Crystal; Symmetry; Case; Functional; Remark; Result; lab value
Cs2TeCl4I2; I4/mmm; at 4.5 GPa; r2SCAN+D3(BJ)-ATM; -; calculated Eg 1.47 eV; -
LiEuSF; P4/nmm; -; SevenNet-l3i5 (machine-learned potential); -; "second-order elastic constant C44 32.22 GPa; ν (Hill average) 0.277; longitudinal acoustic velocity (polycrystalline average) 4.373 km s⁻¹; vt (polycrystal) 2.429 km s⁻¹; ΘD (elastic) 310.7 K"; -
AlPSiSe; P3m1; -; SCAN+rVV10; -; ΔHf -0.47 eV atom⁻¹; -
SbSe2S3F; P1; lattice parameters set to AsSe2S3F values; rVV10; -; "average distance from each atom to its closest neighbor 2.163 Å; mean first-shell distance ⟨R⟩ for the Sb site 2.076 Å"; -
SbGa2NAs2; Imm2; -; PET-MAD-S 1.6 (machine-learned potential); doubtful: it relaxed to a cell whose proportions differ from the given one's by over 8%; ΔHf 0.07 eV atom⁻¹; -
InY2; P63/mmc; +2.4% strain applied along the [1-100] axis; hybrid DFT (HSE06); -; average volume per atom 28.7 Å³/atom; unstrained InY2 (P63/mmc): volume 28.26 Å³/atom (diffraction)
GaCo2Y3; P4/mmm; -; hybrid DFT (HSE06); doubtful; DOS spin polarization near EF 11.60 %; -
FeSr2O3; Immm; -; DFT (LDA); -; ΔHf -2.75 eV atom⁻¹; -
ScHfSnN; P63mc; -; DFT (PBEsol); -; "second-order elastic constant C33 238.4 GPa; second-order elastic constant C44 92.27 GPa; ν (Hill average) 0.247; longitudinal acoustic velocity (polycrystalline average) 5.272 km s⁻¹; vt (polycrystal) 3.056 km s⁻¹; ΘD (elastic) 397.9 K"; -
Ag2CuSiSSe3; Cm; on the lattice of Ag2CdSiSSe3; BEEF-vdW; -; calculated Eg 0.00 eV; -
B3N2P; Imm2; -; GFN1-xTB (tight binding); -; bulk modulus 272 GPa; -
CoMn; Pm-3m; +3.6% biaxial strain parallel to (110), zero out-of-plane strain; DFT (r2SCAN); without LO-TO splitting; maximum zone-center phonon frequency (no LO-TO splitting) 261 1/cm; -